When NbMoSSe3 in Pmm2, No. 25 is calculated with GFN1-xTB (tight binding), the volume is 18.3 A^3/atom.

When CaBrCl in F-43m (1 + 1 superlattice) is calculated with SCAN, the volume is 27.4 A^3/atom.

We ran DFT-PBEsol on NaAgAu2O2 in Cmme, No. 67 (1 + 1 superlattice) and found that its volume is 17.8 A^3/atom.

When In6AsPSb4 in P3m1 (2 + 2 superlattice) is calculated with PET-OMAD-S (machine-learned potential), the volume is 31.9 A^3/atom.

When TaMo2 in Fmmm, No. 69 is calculated with DFT-r2SCAN, the volume is 16.3 A^3/atom.

When Sc2TaNbO8 in Cmmm (2 + 2 superlattice) is calculated with MACE-MPA-0 (machine-learned potential), the volume is 12.2 A^3/atom.

We ran DFT-r2SCAN on Mg3Zn3SSe5 in Cm, No. 8 (2 + 2 superlattice) and found that its volume is 23.8 A^3/atom.

When Pt2NiPdGe2Si2 in Pm, No. 6 (2 + 2 superlattice) is calculated with DFT-PBEsol, the volume is 14.7 A^3/atom.

When Sr2TiSnO6 in Fm-3m, No. 225 (1 + 1 superlattice) is calculated with CHGNet 0.3.0 (machine-learned potential), the volume is 13.1 A^3/atom.

We ran DFT-PBEsol on Y2TaNbO8 in P-1, No. 2 (2 + 2 superlattice) and found that its volume is 12.1 A^3/atom.

We ran MACE-MPA-0 (machine-learned potential) on Ge3Sn in P3m1, No. 156 and found that its volume is 26.3 A^3/atom.

When AuPbO2 in P63/mmc is calculated with SevenNet-0 (machine-learned potential), the volume is 19.0 A^3/atom.

When In2AlGaN4 in P222_1, No. 17 (2 + 2 superlattice) is calculated with PET-OMat-S (machine-learned potential), the volume is 13.4 A^3/atom.

When ZrNbCN in P4/mmm, No. 123 (3 + 3 superlattice) is calculated with PET-OMAD-S (machine-learned potential), the volume is 11.5 A^3/atom.

We ran DFT-PBE on Hf2SnSiO8 in P-1, No. 2 (1 + 1 superlattice) and found that its volume is 11.5 A^3/atom.

In experiments on WO3 (P4/nmm), the volume is 13.83 Å³/atom (diffraction). When WO3 in P4/nmm, No. 129 is calculated with PET-MAD-S 1.6 (machine-learned potential), the volume is 13.9 A^3/atom.

When SnGe3S2TeSe in Pm, No. 6 (2 + 2 superlattice) is calculated with DFT (LDA), the volume is 22.4 A^3/atom.

When NbMo3 in R-3m is calculated with PET-OMat-S (machine-learned potential), the volume is 16.3 A^3/atom.

When Mg2Zn2SSe2Te in Fmm2, No. 42 (1 + 1 superlattice) is calculated with MACE-MPA-0 (machine-learned potential), the volume is 26.0 A^3/atom.

When TiMoSi2 in P-6m2, No. 187 is calculated with WC, the volume is 14.6 A^3/atom.

In the lab, CsVI3 (P63/mmc) shows a volume of 38.72 Å³/atom (diffraction). When CsVI3 in P6_3/mmc, No. 194 is calculated with DFT-PBEsol, the volume is 37.6 A^3/atom.

We ran DFT (LDA) on Sn2Ge2S4Se3Te in P3m1 (2 + 2 superlattice) and found that its volume is 21.9 A^3/atom.

We ran DFT-PBEsol on Zr2CN in P-6m2, No. 187 (4 + 4 superlattice) and found that its volume is 12.3 A^3/atom.

When NaTi2O3 in P-3m1, No. 164 is calculated with SevenNet-l3i5 (machine-learned potential), the volume is 10.4 A^3/atom.